First-principles data

Calculations on a sheet of rhombohedral Sb1 Se3 Sr1 in R-3 (2 monolayers) with PBE+D3(BJ) yield an electron affinity (EA) of 4.64 eV.
Calculations on the (111) surface of cubic Ag-Co compound AgCo3 in Pm-3m (8.5 Å slab) with PBE yield a WF of 4.84 eV.
With PBE, we obtain for the (010) surface of Mg2CdZnO4 in Amm2 (8.0 Å film) an average nearest-neighbor distance of 1.940 Å, a film thickness measured between the outermost atomic centers of 7.026 Å and a shortest interatomic distance of 1.891 Å.
With PBEsol, we obtain for the (10-10) surface of trigonal Pt-Zn-Sn compound PtZnSn2 in P-3m1 (7.6 Å slab) a WF of 4.25 eV.
With r2SCAN, we obtain for a sheet of CdGeBrCl5 (remark: doubtful: it includes the strain energy of another functional's geometry) a mixing energy relative to isostructural CdGeBr6 and CdGeCl6 sheets of 1.404 meV/atom.
With RPBE, we obtain for monoclinic Sc2GaAl3N6 (scandium gallium aluminum nitride) in C2/m (remark: doubtful: it includes the strain energy of another functional's geometry) an enthalpy of mixing ΔH_mix from the R-3m end members ScAlN2 and GaAlN2 of -2.999 meV/atom.
Calculations on the v_{K}^0 defect in cubic perovskite KTO (40-site supercell, all Δμ = 0 relative to the elemental phases) with MACE-MPA-0 (machine-learned potential) yield an E_f of 3.30 eV.
With MACE-MPA-0 (machine-learned potential), we obtain for Li2Al2SeS3 in Pm a volume per atom of 21.1 Å3/atom.
With HSE06, we obtain for the (11-20) surface of ScAlN2 in P3m1 (5.0 Å film) an electron affinity (EA) of 2.18 eV.
With PBEsol, we obtain for the v_{Ba}^0 defect in rock-salt barium sulphide (supercell size: 32 atoms, chemical potential limit: S-rich) (remark: doubtful) an E_f of 2.97 eV.
Experimentally, Zn2TiO4 (P4322) has a = 5.993, c = 8.427 Å (powder). Calculations on Zn2TiO4 in P4322 with r2SCAN yield a lattice constant a of 6.012 Å and a unit-cell edge length c of 8.396 Å.
Calculations on the Ga_{C} defect in trigonal Rb2PtC2 (rubidium platinum carbide) in P-3m1 (on 1 of 12 sublattice sites) with PBE yield a lattice constant a of 5.592 Å, a unit-cell edge length c of 5.277 Å, a mean distance between the dopant and the closest atom of 1.831 Å and a ΔV/V (per-atom volumes) of 5.751 %.
With PBE, we obtain for orthorhombic Ba1 Co1 Mn1 O5 Sr1 in Pmmm a N(E) within ~0.4 eV of EF of 0.444 states/eV per atom, a degree of spin polarisation around EF of -56.83 %, a largest local magnetic moment (spin contribution) of 3.095 μ_B and an enthalpy of mixing ΔH_mix from the P4/mmm end members Sr2CoMnO5 and Ba2CoMnO5 of 6.851 meV/atom.
Calculations on Li9Al4 in P-1 with LDA yield a N(E) within ~0.4 eV of EF of 0.259 states/eV per atom.
With PBE, we obtain for the (11-20) surface of Nb2CO in P-6m2 (6.0 Å film) a N(E) within ~0.2 eV of EF of 0.726 states/eV per atom.
With PBE, we obtain for monoclinic Al1 Ga1 In1 O6 Sc1 in Cm (remark: doubtful) a hole effective mass (harmonic mean over directions) of 2.801 m₀.
With HSE06, we obtain for the (110) surface of zinc-blende CuCl in F-43m (9.4 Å film) an electron affinity (EA) of 3.67 eV.
Calculations on trigonal As1 Ga1 In1 N1 in P3m1 with PBEsol yield a N(E) within ~0.4 eV of EF of 0.097 states/eV per atom.
Calculations on the (001) surface of Ti2NbN3 in I4/mmm (19.2 Å film) with LDA (remark: doubtful: it includes the strain energy of another functional's geometry) yield an E_surf of 1.86 J/m².
Calculations on a sheet of Sb2SeTe2 in Cm (2 layers) with rev-vdW-DF2 (remark: doubtful) yield an electron affinity (EA) of 4.90 eV.
With PBE, we obtain for ZrV in Pm-3m a volume per atom of 18.7 Å3/atom.
With PBEsol, we obtain for the (11-20) surface of rhombohedral MgZrSb2 (magnesium zirconium antimonide) in R-3m (4.0 Å slab) an E_surf of 0.72 J/m².
With PBE, we obtain for spinel CdAl2S4 in Fd-3m a G_Hill of 33.82 GPa, a Young's modulus E in the Hill approximation of 88.87 GPa, a c11 of 102.7 GPa, a c12 of 68.16 GPa, a c44 of 52.93 GPa and a ν_VRH of 0.314.
With HSE06@PBE, we obtain for the v_{S}^0 defect (site 4 of 6) in trigonal Mo1 S3 Se1 W1 in P3m1 (supercell size: 36 atoms) a calculated largest energy gap near the Fermi level of 0.629 eV and a calculated energy of the lowest unoccupied state relative to the highest occupied state of 0.629 eV.
Calculations on the (11-20) surface of H-phase Ti2CS (4.7 Å slab) with PET-OMat-S (machine-learned potential) yield an E_surf of 2.15 J/m².
Measurements on bulk HfO2 (monoclinic, P21/c) find a smallest direct gap of 5.61 eV (powder, 300 K, diffuse reflectance). With HSE06@PBE, we obtain for the (100) surface of tetragonal hafnia (7.1 Å slab) a calculated smallest direct gap of 5.653 eV.
Calculations on the v_{P}^0 defect in tetragonal AlPO4 (aluminium phosphate) in I-4 (48-atom supercell at -1% (001) epitaxial strain) with LDA yield a net μ_spin per cell of 5 μ_B and a largest local magnetic moment (spin contribution) of 1.206 μ_B.
Calculations on the In_{Sn} defect (next to 3 Ge and 1 Sn) in trigonal Ge3 Si1 Sn2 in P3m1 (on 1 of 12 sublattice sites) with PET-MAD-S 1.6 (machine-learned potential) yield a substitution energy of -0.13 eV.
Calculations on a neutral Cu vacancy in θ-Al2Cu in I4/mcm (24-atom cell, Cu-rich) with PBEsol yield an E_f of 1.13 eV.
With LDA, we obtain for tetragonal ScInN2 (scandium indium nitride) in P4/mmm a calculated electronic band gap of 0.33 eV.
Calculations on the (11-20) surface of hexagonal MnBi (manganese bismuth) in P63/mmc (6.2 Å slab) with LDA yield an E_surf of 1.09 J/m².
Calculations on a neutral O vacancy (4-fold site) in Hf2ZrTiO8 in I-42m (24-atom cell) with r2SCAN (remark: doubtful: the result may have an error that comes from the set-up or the analysis) yield an average outward breathing displacement of the defect's nearest neighbours of -0.153 Å.